We ran PBE on Pb2BiTaO6 [P4/mmm, tetragonal] and found that its average volume per atom is 15.7 Å3/atom.

When InGa3TeSe3 [P3m1, trigonal] is calculated with r2SCAN+D4, the average volume per atom is 27.3 Å3/atom.

We ran LDA on BiCoS3 [P4mm, tetragonal] (uniaxial strain ε = +2% along [001]) and found that its average volume per atom is 18.9 Å3/atom.

When KNi2Se2 [I4/mmm] (-2% biaxial strain in the (001) plane) is calculated with AM05, the average volume per atom is 19.3 Å3/atom. Measurements on unstrained KNi2Se2 (I4/mmm) find a volume of 20.49 Å³/atom (diffraction).

When IrCo2Al [P4/mmm, tetragonal] is calculated with PET-OMat-S (machine-learned potential), the average volume per atom is 12.2 Å3/atom.

When NbZr2W3N6 [P3m1] is calculated with MACE-MPA-0 (machine-learned potential), the average volume per atom is 11.2 Å3/atom.

We ran rev-vdW-DF2 on WMoO6 [P21/m, monoclinic] and found that its average volume per atom is 12.7 Å3/atom.

When TiSnSe4 [P3m1, trigonal] (+2% (0001) biaxial strain) is calculated with PBE+D3(BJ), the average volume per atom is 23.9 Å3/atom.